At the r2SCAN+rVV10 level, a (010)-oriented surface of monoclinic ZnBe2Te3 (space group Cc) shows an ionization potential of 5.44 eV.

At the DFT-r2SCAN level, monoclinic Tb2Fe12P7 (space group Pm) shows a density of 7.41 g/cm³, an energy above competing phases of 35 meV/atom and a states at Fermi level of 0.47 per eV per atom.

According to DFT-r2SCAN, FeIr7 (space group Fm-3m) has a computed band gap of 0.00 eV.

At the r2SCAN+rVV10 level, rhombohedral SbAsTeSe2 (space group R3m) shows a shear modulus of 23 GPa and a Young's modulus of 58 GPa.

According to G0W0 from r2SCAN (with r2SCAN's spin-orbit coupling added), trigonal tin dioxide (space group P3_121) has a computed least direct gap by G0W0 with spin-orbit coupling of 4.59 eV and a computed excess of the least direct gap over the band gap by G0W0 with spin-orbit coupling of 0.00 eV.

When SiS2 (I-42d) is measured, the volume is 21.34 Å³/atom (diffraction). According to B3LYP, tetragonal silicon disulfide has a volume of 23.9 Å³ per atom.

According to Meep, on r2SCAN, orthorhombic ScPtGe (space group Pnma) has a wire-grid extinction ratio at 365 nm of 29.9 dB and a wire-grid transmittance at 365 nm of 65 %.

At the r2SCAN+rVV10 level, cubic NiInSb (space group F-43m) shows a shear modulus of 39 GPa and a Young's modulus of 103 GPa.

At the r2SCAN+DMFT at 600 K with a fixed double counting level, Sc3Co2Ga9 (space group Immm) (double counting: fixed, kelvin: 600, wavelength: 800) shows a paramagnet's gap in DMFT's optics of 0.0 eV, a reflectance at 800 nm by DMFT of 56 %, an absorption coefficient at 800 nm by DMFT of 51.2 per μm, a weight of the conductivity under 0.5 eV by DMFT, as a share of the bands' of 93 %, a solar absorptance of a metal's flat surface by DMFT of 43 % and a daylight transmittance of a metal's 10 nm film by DMFT of 17 %.

At the r2SCAN, without spin-orbit coupling, at 300 K level, wurtzite cadmium sulfide shows a density-of-states mass of the electrons of 0.16 mₑ and a density-of-states mass of the holes of 1.97 mₑ.

At the DFT-r2SCAN level, tetragonal ZnGa2GeN4 (space group I-42m) shows an energy of formation of -0.49 eV per atom.

According to DFT-HSE06, orthorhombic lanthanum indate has an energy of formation of -2.60 eV per atom.

According to DFT-r2SCAN, hexagonal KAu5 (space group P6/mmm) has a bulk modulus of 92 GPa.

According to strained cells' levels (r2SCAN, without spin-orbit coupling), tetragonal Ag2AlBSe4 (space group I-4) has an electrons' deformation potential of 6.2 eV.

At the DFT-r2SCAN level, monoclinic CoCr2Se4 (space group C2/m) shows an energy of formation of -0.68 eV per atom.

According to DFT-HSE06, tetragonal ordered BaZr0.75Ti0.25O3 (space group P4/mmm) (carriers: holes) has a hole mass in HSE06, in the lightest direction of 2.49 mₑ, a hole mass in HSE06, in the heaviest direction of 4.04 mₑ, an assured density-of-states mass of the holes in HSE06 of 4.75 mₑ, a complexity factor of the holes in HSE06 of 4.4, an assured complexity factor of the holes in HSE06 of 3.2 and a least vertical distance from the holes' band to the next, near its edge, in HSE06 of 0.00 eV.

According to r2SCAN+rVV10, monoclinic Pr3Mg7In4 (space group C2/m) has a bulk modulus of 50 GPa.

At the r2SCAN+rVV10 level, gamma-Ca2SiO4 (space group Pnma) shows a net moment of 0.00 μB per atom.

According to DFT-r2SCAN, tetragonal CsGdS4 (space group P4/nbm) has a volume of 26.1 Å³ per atom.

At the r2SCAN+U level, monoclinic Bi2NiTcO6 (space group C2/c) shows a shear modulus of 60 GPa and a Young's modulus of 156 GPa.

At the DFT-r2SCAN level, cubic RhSbSe (space group P2_13) shows a shear modulus of 75 GPa and a Young's modulus of 187 GPa.

According to DFT-r2SCAN, tetragonal Ce2Ni3ZnSi4 (space group P-4m2) has an energy of formation of -0.74 eV per atom.

According to r2SCAN+rVV10, Mg2InSbN4 (space group Pmn21) has a bulk modulus of 134 GPa.

According to r2SCAN+D4, a (10-17)-oriented surface of rhombohedral Sb4Se2S (space group R-3m) has a work function of 4.18 eV.

At the Boltzmann equation in r2SCAN, with Hf's mass set to 91.2 level, orthorhombic Cd3Hf2O7 (space group Cmc2_1) (temperature: 300, mass of: Hf, mass: 91.2) shows a mean lattice thermal conductivity at 300 K by the Boltzmann equation in r2SCAN, with one element's mass changed of 2.64 W/(m K), a lattice thermal conductivity in its best direction at 300 K by the Boltzmann equation in r2SCAN, with one element's mass changed of 2.75 W/(m K), a lattice thermal conductivity in its worst direction at 300 K by the Boltzmann equation in r2SCAN, with one element's mass changed of 2.42 W/(m K), a ratio of the best direction's lattice thermal conductivity to the worst's at 300 K by the Boltzmann equation in r2SCAN, with one element's mass changed of 1.13, a mean lattice thermal conductivity with one isotope of each element at 300 K by the Boltzmann equation in r2SCAN, with one element's mass changed of 2.65 W/(m K) and a mean width of the phonons, as a share of their frequency, at 300 K by the Boltzmann equation in r2SCAN, with one element's mass changed of 3.15 %.

At the r2SCAN+rVV10 level, monoclinic Ca2Er3Te6 (space group C2/m) shows an energy of formation of -1.73 eV per atom.

According to DFT-r2SCAN, a (310)-oriented surface of tetragonal Tl2CdGeTe4 (space group I-42m) has a surface energy of 0.23 J/m².

According to isotropic Eliashberg theory in r2SCAN, Y2MgGe2 (space group P4/mbm) has a superconducting temperature by isotropic Eliashberg theory in r2SCAN, with any correction for spin-orbit coupling of 0.0 K.

According to DFT-r2SCAN, a (021)-oriented surface of orthorhombic Ti2Ge3 (space group Cmce) has a surface energy of 1.44 J/m².

According to r2SCAN with independent particles and HSE06's gap, where absorption reaches 1 per μm, rhombohedral KInO2 (space group R-3m) (remark: by direct transitions alone, 0.42 eV above the indirect gap) has a photon energy at which absorption reaches 1 per μm of 4.39 eV.

According to r2SCAN+rVV10, rhombohedral Hf4CO (space group R-3m) has a computed band gap of 0.00 eV.

At the r2SCAN+U level, tetragonal Sc2MoO6 (space group P4_2/mnm) shows an energy of formation of -3.04 eV per atom.